Calculated properties

With PBEsol, we obtain for AlIn3N4 (space group P-43m) a ρ of 6.306 g/cm³, a mean nearest-neighbour (NN) spacing of 2.007 Å, a unit-cell edge length a of 4.828 Å, an average nearest-neighbor distance around In (CN = 4) of 2.154 Å and an average nearest-neighbor distance around Al (CN = 4) of 1.919 Å. With r2SCAN+D3(BJ), we obtain for VMo3S8 (space group Pm) a ρ of 4.639 g/cm³, a mean nearest-neighbour (NN) spacing of 2.381 Å, a unit-cell edge length a of 5.706 Å, a unit cell dimension b of 3.185 Å, a unit cell dimension c of 11.78 Å and a lattice parameter β (conventional cell) of 95.62 deg. In experiments on ZrTiO4 (orthorhombic, Pbcn), the density is 5.15 g/cm³ (theoretical density from unit cell). Calculations on ZrTiO4 (space group P21) with PBEsol yield a ρ of 5.321 g/cm³, a mean nearest-neighbour (NN) spacing of 1.986 Å, a unit-cell edge length a of 4.956 Å, a unit cell dimension b of 5.058 Å, a unit cell dimension c of 5.124 Å and a lattice parameter β (conventional cell) of 99.27 deg. Experimentally, NaNbO3 (R3c) has a = 5.486, c = 13.73 Å (84 K, diffraction). Experimentally, NaNbO3 (perovskite type) has a density of 4.556 g/cm³ (X-ray cell volume). With PBE, we obtain for NaNbO3 (space group R3c) a ρ of 4.413 g/cm³, a mean nearest-neighbour (NN) spacing of 2.003 Å, a unit-cell edge length a of 5.545 Å, a unit cell dimension c of 13.90 Å and an average nearest-neighbor distance around Na (CN = 6) of 2.499 Å. With PBE, we obtain for Ta4W2CN5 (space group Pm) a ρ of 14.20 g/cm³, a mean nearest-neighbour (NN) spacing of 2.073 Å, a unit-cell edge length a of 5.199 Å, a unit cell dimension b of 2.901 Å, a unit cell dimension c of 9.099 Å and a lattice parameter β (conventional cell) of 90.16 deg. With r2SCAN, we obtain for Al3GaAs4 (space group P-43m) a ρ of 4.093 g/cm³, a mean nearest-neighbour (NN) spacing of 2.456 Å, a unit-cell edge length a of 5.675 Å, an average nearest-neighbor distance around Ga (CN = 4) of 2.463 Å and an average nearest-neighbor distance around Al (CN = 4) of 2.455 Å. With PBE, we obtain for Li2TaNbO6 (space group R3) a ρ of 5.897 g/cm³, a mean nearest-neighbour (NN) spacing of 1.935 Å, a unit-cell edge length a of 5.181 Å, a unit cell dimension c of 13.94 Å, an average nearest-neighbor distance around Nb (CN = 3) of 1.899 Å and an average nearest-neighbor distance around Ta (CN = 3) of 1.903 Å. Calculations on Tl2ZnCl4 (thallium tetrachlorozincate) (space group P2_1) with PBE yield a ρ of 4.563 g/cm³, a mean nearest-neighbour (NN) spacing of 2.553 Å, a unit-cell edge length a of 7.187 Å, a unit cell dimension b of 7.326 Å, a unit cell dimension c of 9.006 Å and a lattice parameter β (conventional cell) of 109.0 deg. Experiment gives Ba3SiO5 (I4/mcm) a = 7.302, c = 11.218 Å (diffraction). With PBE, we obtain for Ba3SiO5 (tribarium silicate) (space group I4/mcm) a ρ of 5.573 g/cm³, a mean nearest-neighbour (NN) spacing of 2.137 Å, a unit-cell edge length a of 7.387 Å, a unit cell dimension c of 11.36 Å and an average nearest-neighbor distance around Si (CN = 4) of 1.657 Å. Calculations on Bi2InSbSe6 (space group Cm) with PBE+D3(BJ) yield a ρ of 6.921 g/cm³, a mean nearest-neighbour (NN) spacing of 2.793 Å, a unit-cell edge length a of 18.91 Å, a unit cell dimension b of 4.075 Å, a unit cell dimension c of 7.078 Å and a lattice parameter β (conventional cell) of 97.02 deg. With PBEsol, we obtain for SnSi3Ge2N8 (space group Pm) a ρ of 4.577 g/cm³, a mean nearest-neighbour (NN) spacing of 1.776 Å, a unit-cell edge length a of 7.853 Å, a unit cell dimension b of 3.044 Å, a unit cell dimension c of 8.007 Å and a lattice parameter β (conventional cell) of 119.3 deg. Calculations on Hf4C3N (space group Pm-3m) with PBE yield a ρ of 12.87 g/cm³, a mean nearest-neighbour (NN) spacing of 2.310 Å, a unit-cell edge length a of 4.619 Å, an average nearest-neighbor distance around N (CN = 6) of 2.310 Å and an average nearest-neighbor distance around C (CN = 6) of 2.310 Å. Calculations on Mg4Se3Te (space group Cm) with LDA yield a ρ of 3.542 g/cm³, a mean nearest-neighbour (NN) spacing of 2.574 Å and an average nearest-neighbor distance around Mg (CN = 4) of 2.603 Å. With PBE, we obtain for CuAu-I AlGaAs2 a ρ of 4.328 g/cm³, a mean nearest-neighbour (NN) spacing of 2.483 Å, an average nearest-neighbor distance around Al (CN = 4) of 2.480 Å and an average nearest-neighbor distance around Ga (CN = 4) of 2.491 Å. With PBEsol, we obtain for Pa4S7O (space group P-43m) a ρ of 7.762 g/cm³, a mean nearest-neighbour (NN) spacing of 2.679 Å, a unit-cell edge length a of 6.292 Å, an average nearest-neighbor distance around O (CN = 4) of 2.584 Å and an average nearest-neighbor distance around S (CN = 4) of 2.748 Å. With PBE, we obtain for Lu4Al3GaO12 (space group R3) a ρ of 7.652 g/cm³, a mean nearest-neighbour (NN) spacing of 2.006 Å, a unit-cell edge length a of 5.284 Å, a unit cell dimension c of 28.07 Å, an average nearest-neighbor distance around Al (CN = 6) of 1.988 Å and an average nearest-neighbor distance around Ga (CN = 6) of 2.074 Å.